DFT results

In experiments on WC (P-6m2), the formation enthalpy is -9.1 kcal/mol (hexagonal). With r2SCAN+rVV10, corrected for spin-orbit coupling, we obtain for hexagonal WC a formation energy per atom of -0.2 eV atom⁻¹. In experiments on La3Ni (Pnma), the formation enthalpy is -52.1 kJ/mol. With DFT-PBE, we obtain for La3Ni (Pnma) a formation energy per atom of -0.2 eV atom⁻¹. In the lab, WO3 (P21/c) shows a formation enthalpy of -201.45 kcal/mol (298 K, yellow form). With SCAN, we obtain for γ-WO$_3$ a formation energy per atom of -2.3 eV atom⁻¹. In the lab, CdSiAs2 (I-42d) shows a formation enthalpy of -74.5 kJ/mol. Calculations on chalcopyrite CdSiAs$_2$ (I$\bar{4}$2d, tetragonal) with BEEF-vdW yield a formation energy per atom of -0.1 eV atom⁻¹. Experiment gives PtSi (Pnma) a formation enthalpy of -120 kJ/mol (298.15 K). With DFT-r2SCAN, we obtain for MnP-type PtSi a formation energy per atom of -0.7 eV atom⁻¹. Calculations on Ba5Nb4O15 (P-3m1) with BEEF-vdW yield a formation energy per atom of -3.0 eV atom⁻¹. Calculations on cubic Tl$_3$VS$_4$ (I$\bar{4}$3m, cubic) with rVV10 yield a formation energy per atom of -0.7 eV atom⁻¹. Experiment gives CaAl2 (Fd-3m) a formation enthalpy of -100 kJ/mol. With vdW-DF-cx, we obtain for C15 CaAl$_2$ a formation energy per atom of -0.4 eV atom⁻¹.